DFT results

Compound & Symmetry & System & Functional & Remark & Computed band gap [eV] & lab value \\
\hline
Fe2PdS6 & P21/c & - & HSE06 & - & 0.00 & - \\
CaSnO3 & R3c, no. 161 & - & r²SCAN+rVV10 & - & 3.12 & CaSnO3 (Pnma): band gap = 4.6 eV (powder, diffuse reflectance) \\
HgSO4 & Cmcm, no. 63 & - & HSE06 & - & 3.14 & HgSO4 (Pmn21): band gap = 4.13 eV (298 K, UV-Vis-NIR transmittance) \\
KNaMoO4 & C2/m, no. 12 & - & G0W0 with spin-orbit coupling & - & 7.30 & - \\
MgO & P63/mmc & - & HSE06 & - & 6.25 & MgO (Fm-3m): band gap = 7.8 eV (direct) \\
Sm2O3 & Cmc2_1, no. 36 & - & HSE06 & 4f levels left out & 4.57 & Sm2O3 (phase not stated): band gap = 5.0 eV \\
MoRe2Se4 & P-1 & - & r²SCAN+rVV10 & - & 1.27 & - \\
RaNiSi & P4/nmm, no. 129 & - & r2SCAN & - & 0.00 & - \\
CaLa2S3F2 & R-3m, no. 166 & - & r2SCAN & - & 2.70 & - \\
PbLaO2Br & Cmcm, no. 63 & - & HSE06 & - & 3.80 & - \\
BaAl2O(BO3)2 & R32, no. 155 & - & HSE06 & - & 6.41 & optical gap = 6.19 eV \\
CsLiWO4 & I-4, no. 82 & start: r²SCAN & GW (G0W0 from r²SCAN) & - & 7.40 & - \\
MoO3 & Ima2, no. 46 & - & HSE06 & - & 3.22 & MoO3 (Pnma): band gap = 2.9 eV (direct) \\
delafossite LaCuO2 & R-3m & - & HSE06 & - & 3.87 & - \\
Rb3MoHO4 & I4/mcm, no. 140 & - & r2SCAN & - & 2.16 & - \\
InGaTeO6 & P4_2nm, no. 102 & - & HSE06+D3 & - & 2.96 & - \\